| Compound | Symmetry | Case | observed | Theory | Bulk modulus [GPa] |
|---|---|---|---|---|---|
| AgNiAl3 | P3m1 | - | - | SevenNet-0 (machine-learned potential) | 111 |
| SrAlSiH | P3m1 | - | - | rVV10 | 52 |
| TiAs | Fm-3m | - | - | DFT (LDA) | 136 |
| magnesium tin nitride | P3m1 | fixed MgGeN2 cell | - | DFT-PBE | 218 |
| Sr2InTaO6 | P4/mmm | - | - | SevenNet-0+D3(BJ) (machine-learned potential) | 152 |
| Ni | Fm-3m | - | bulk modulus = 186 GPa | DFT-r2SCAN | 213 |
| beta-lithium aluminide | - | - | - | PET-MAD-S 1.6 (machine-learned potential) | 46 |
| ordered W0.5Mo0.5Te2 | P-3m1 | - | - | rVV10 | 41 |
| Sr2HfNbO6 | Pmmm | - | - | MACE-MPA-0 (machine-learned potential) | 162 |
| MoSi2-type FeAl2 | I4/mmm | - | - | MACE-MPA-0 (machine-learned potential) | 141 |
| HfMo2CN2 | P3m1 | - | - | PET-OMat-S (machine-learned potential) | 279 |
| Pd2Ir2GeSi3 | Pm | - | - | PET-OMat-S (machine-learned potential) | 162 |
| alpha-Ti | P63/mmc | - | bulk modulus = 105.1 GPa (α (hcp)) | GFN1-xTB (tight binding) | 155 |
| ordered In0.25Ga0.75Sb | P3m1 | - | - | MACE-MPA-0 (machine-learned potential) | 46 |
| chalcopyrite lithium indium telluride | - | - | - | DFT-r2SCAN | 26 |
| Zn6GaAl3O12 | Cm | - | - | MACE-MPA-0 (machine-learned potential) | 163 |